DFT results

crystal, space group, system, functional, remark, volume [Å³/atom], experiment
Hf3NbN, Pm-3m, -, WC, -, 17.3, -
NaTbO2, C2/m, "50% unlike-species pairs, P2/m ordering", SevenNet-0 (machine-learned potential), -, 14.5, -
V2NiRh, Cmcm, [100] axis strained uniaxially by +1%, r²SCAN, -, 12.7, -
TiRuRhAl, F-43m, -, HSE, -, 13.6, -
CrFe3, Pm-3n, -, MS-B86bl, doubtful, 11.8, -
Ag2TlInS4, I-4, -, PET-OMat-S (machine-learned potential), -, 25.8, -
C6Al2Cl10N2S4, P-1, at 0.5 GPa, rVV10, -, 21.0, "C6Al2Cl10N2S4 (P-1) at ambient pressure: volume 22.63 Å³/atom (293 K, diffraction)"
Na3CrI6, P-31c, -, PET-OMat-S (machine-learned potential), -, 37.9, -
CTAS (Ca3Al3Si2TaO14), -, -, HSE, -, 12.0, -
YScN2, C2, +2% (010) biaxial strain, MACE-MPA-0+D3(BJ) (machine-learned potential), -, 13.3, -
Fe5PtNi6, Cmmm, -, EAM (force field), -, 11.3, -
WVS2Se2, P-6m2, -, HSE06+D3(BJ), -, 17.6, -
C4H7I2NS2, Cc, P = 2.5 GPa, r2SCAN+D3(BJ), -, 12.9, "C4H7I2NS2 (Cc) at ambient pressure: volume 15.58 Å³/atom (293 K, diffraction)"
Nb3Ru, Pm-3n, [111] axis strained uniaxially by +0.5%, r²SCAN, -, 17.0, -
HfZr2Pt4Bi4, I-42m, -, GGA-PBEsol, -, 24.1, -
ZrTi3Se12, Cm, [100] axis strained uniaxially by +0.5%, HSE06+D3, -, 22.4, -
RaCaScBiO6, F-43m, -, PET-MAD-S 1.6 (machine-learned potential), -, 14.4, -
Nb2GaC (niobium gallium carbide), R-3m, -, r²SCAN, -, 14.6, -
Hf2WS2Se4, P3m1, -, r2SCAN+D3(BJ), -, 23.0, -
NpSn3, Pm-3m, +4.5% (001) biaxial strain, r²SCAN, -, 26.9, unstrained NpSn3 (Pm-3m): volume 24.77 Å³/atom (diffraction)
ZrPd2Sb, P63/mmc, -, AM05, -, 18.2, -
CoPt2Cu2, P-3m1, +2.4% uniaxial strain along [0001], PET-OMat-S (machine-learned potential), -, 13.6, -
WZn7, Fm-3m, -, rMS-RPBEl, -, 14.3, -
PbO, Pm-3m, -, PET-OMat-S (machine-learned potential), -, 16.5, "PbO (P4/nmm): volume 19.88 Å³/atom (300 K, diffraction)"
kesterite copper zinc germanium selenide, -, -, HSE, -, 22.1, Cu2ZnGeSe4 (I-42m): volume 21.73 Å³/atom (diffraction)
Co2PtNi8, C2/m, -, r²SCAN, -, 11.1, -
Mn2B (dimanganese boride), Fddd, -1.5% (100) biaxial strain, r²SCAN, -, 8.4, unstrained Mn2B (I4/mcm): volume 9.29 Å³/atom (diffraction)
Cu5S4Te, I-4, -, MACE-MPA-0 (machine-learned potential), -, 19.2, -
C18H14N2S4, P21/c, -0.5% (100) biaxial strain, PET-OMAD-S+D3(BJ) (machine-learned potential), -, 10.5, "unstrained C18H14N2S4 (P21/c): volume 11.28 Å³/atom (295 K, diffraction)"
EuMg2La, Fm-3m, -, SOGGA, -, 29.9, -
Ba2SrCaP2O, Immm, -, SevenNet-0 (machine-learned potential), -, 27.3, -
C2H7N3S2, P-1, P = 1 GPa, r2SCAN+D3(BJ), -, 9.2, -